formula  symmetry  method  remark  formation energy [eV atom⁻¹]  expt.
orthorhombic SnSe  Pnma  DFT-LDA  -  -0.43  formation enthalpy -0.488 eV/atom (298 K)
GdFe4Sb12  Im-3  PBE+U  -  -0.17  -
In2Al4NAs5  P3m1  GGA-PBE  doubtful: it includes the strain energy of another functional's geometry  -0.33  -
In2FeAlO6  C2/m  GGA-PBEsol  -  -1.55  -
NiAs-type NiSe  -  DFT-LDA  doubtful: it includes the strain energy of another functional's geometry  -0.28  NiSe (phase not stated): formation enthalpy -14.1 kcal/mol (298 K)
β-Si3N4  P63/m  DFT-LDA  -  -1.49  formation enthalpy -828 kJ/mol (powder, 298.15 K, fluorine combustion calorimetry)
Mg2Cd3S4Te  I-4m2  GGA-PBEsol  -  -0.86  -
PbV2O4  Cmmm  PBE+U  -  -1.99  -
ThMn2Si2  I4/mmm  GGA-PBEsol  not the ground state  -0.64  -
Ir2Ni2GeSi  P-6m2  GGA-PBEsol  doubtful: it includes the strain energy of another functional's geometry  -0.34  -
Nb3VC2N2  R3m  LAK  doubtful: it includes the strain energy of another functional's geometry  -0.80  -
Ag2ZnSnO4  P-3m1  MACE-MPA-0 (machine-learned potential)  -  -0.88  -
InScAlN3  Cm  PET-OMAD-S (machine-learned potential)  -  -1.05  -
ZrTi2Pb2Sn2  Fmmm  PET-MAD-S 1.6 (machine-learned potential)  -  -0.01  -
BiVSi2S2  P4mm  revTPSS  doubtful: it includes the strain energy of another functional's geometry  -0.19  -
Ho5Ni2Bi  I4/mcm  GGA-PBE  -  -0.47  -